First-principles data

Crystal & Space group & System & Theory & Remark & Formation enthalpy [eV per atom] & experimental value \\
\hline
MoW$_2$Te$_3$SSe$_2$ & - & 2D sheet & PBEsol & - & -0.40 & - \\
tetragonal BaPbO3 & I4/mcm & - & SevenNet-l3i5+D3(BJ) (machine-learned potential) & - & -1.80 & - \\
Pd$_2$Cu$_2$Zr$_3$Si$_2$ & Amm2 & - & PBEsol & - & -0.78 & - \\
Bi$_2$Sb$_4$Te$_9$ & C2/m & - & PBE+D3(BJ) & - & -0.16 & - \\
ordered NaZn$_{0.5}$Hg$_{0.5}$H$_3$ & Fm-3m & - & PBEsol & - & 0.04 & - \\
beta-BiF$_3$ & - & - & PBE & - & -2.45 & formation enthalpy = -899.6 kJ/mol (solution calorimetry) \\
KH$_2$N & P4$_2$/ncm & - & PBEsol+D3 & doubtful: it includes the strain energy of another functional's geometry & -0.58 & KH2N (P21/m): formation enthalpy = -129 kJ/mol (298 K) \\
PtSSe & P3m1 & - & rev-vdW-DF2 & - & -0.42 & - \\
Al2InB3As6 & Cm & - & r2SCAN+rVV10 & doubtful: it includes the strain energy of another functional's geometry & -0.01 & - \\
PtNi$_3$Ge$_2$Si$_2$ & Pm & - & PET-OMat-S (machine-learned potential) & - & -0.42 & - \\
β-Li$_3$PO$_4$ & - & - & PBE & - & -2.44 & formation enthalpy = -2096 kJ/mol (powder, 298.15 K, evaluated thermochemical data) \\
W$_2$Ta & Fmmm & - & PBE & doubtful: it includes the strain energy of another functional's geometry & -0.06 & - \\
hexagonal GeO$_2$ & - & - & LDA & doubtful: it includes the strain energy of another functional's geometry & -1.85 & formation enthalpy = -132.6 kcal/mol, or -1.917 eV/atom (hexagonal) \\
ZrTaNbMo3C6 & No. 6 & - & MACE-MPA-0 (machine-learned potential) & - & -0.28 & - \\
MoW$_2$S$_3$Se$_3$ & Cm & - & PBE+D3(BJ) & - & -0.77 & - \\
chalcopyrite AlCuSe$_2$ & I-42d & - & PBEsol & - & -0.61 & - \\